orthorhombic ScGaAl$_2$N$_4$ (space group Pmm2)
functional: hybrid DFT (HSE06)
calculated minimum vertical band gap: 3.813 eV

tetragonal AgZnAsS$_4$ (space group I-4)
functional: DFT-PBEsol
Debye temperature from elastic constants: 277.3 K

Pd8Te (space group I4/mmm), +2% uniaxial strain along [001]
functional: hybrid DFT (HSE06)
calculated E$_g$: 0.00 eV

B2NP (space group Pmn21), at 6 GPa
functional: DFT (r2SCAN)
min. optical phonon freq. at Γ (imag. as negative): 234.3 cm-1

tetragonal TaVMoRu (space group P4mm), +1.5% biaxial strain in the (100) plane
functional: DFT-PBEsol
remark: without LO-TO splitting
top zone-centre optical mode: 293 cm-1

monoclinic Au$_2$ZnSnS$_3$Te (space group Cm)
functional: r²SCAN+SOC
remark: doubtful: it includes the strain energy of another functional's geometry
heat of formation: -0.27 eV atom⁻¹

AgInTe2 (space group I-42d), +1.5% uniaxial strain along [110]
functional: r²SCAN+rVV10
calculated E$_g$: 0.54 eV
experiment: unstrained AgInTe2 (I-42d): band gap = 0.96 eV

rhombohedral In$_6$AlN$_7$ (space group R3m)
functional: B3LYP+SOC
calculated minimum vertical band gap: 1.184 eV

rhombohedral Bi$_2$In$_2$S (space group R-3m)
functional: DFT (LDA)
volume: 26.5 Å³ per atom

hexagonal SrAgP (space group P-6m2)
functional: mBEEF
DOS within ~0.2 eV of E$_F$: 0.101 states/eV per atom

monoclinic NaO$_2$Cl (space group C2/c), +1% uniaxial strain along [001]
functional: r²SCAN+D3(BJ)
calculated minimum vertical band gap: 2.923 eV

hexagonal Nb$_4$GeC$_2$Sb (space group P-6m2)
functional: DFT (r2SCAN)
DOS within ~0.2 eV of E$_F$: 0.501 states/eV per atom